Calculated properties

compound	space group	case	experiment	method	remark	result
zirconium silicate	#5	-	ZrSiO4 (I41/amd): volume 10.86 Å³/atom (diffraction)	PET-OMat-S (machine-learned potential)	-	V/N 16.8 A^3/atom
nickel monoaluminide	-	slab model of the (110) surface, about 8 Å thick, with Mn for the outermost Al	-	DFT-LDA	-	electronic density of states near the Fermi level (within about 0.2 eV) 0.650 states/eV per atom; degree of spin polarisation around E_F -12.06 %; largest on-site spin moment 3.415 Bohr magnetons
(100) epsilon-AuSn2 surface	-	6.9 Å film	-	DFT-LDA	-	electronic density of states near the Fermi level (within about 0.2 eV) 0.460 states/eV per atom
(110) Ta2NbRu3 surface	#123	6.4 Å film	-	DFT (PBEsol)	-	electronic density of states near the Fermi level (within about 0.2 eV) 0.751 states/eV per atom
epsilon-Au3In	-	-	-	SevenNet-0 (machine-learned potential)	doubtful: it relaxed to a cell whose proportions differ from the given one's by over 8%	E_form -0.14 eV per atom
(111) L12 Fe3Ge surface	-	6.3 Å film	-	DFT (PBE)	-	vacuum work function 4.70 eV
(11-20) Ga3AsSb2 surface	#156	8.5 Å film	-	DFT (PBEsol)	-	ionisation energy 4.66 eV
KIn4	I4/mmm	(100) surface, 7.4 Å film	-	r2SCAN+D3(BJ)	-	electronic density of states near the Fermi level (within about 0.2 eV) 0.575 states/eV per atom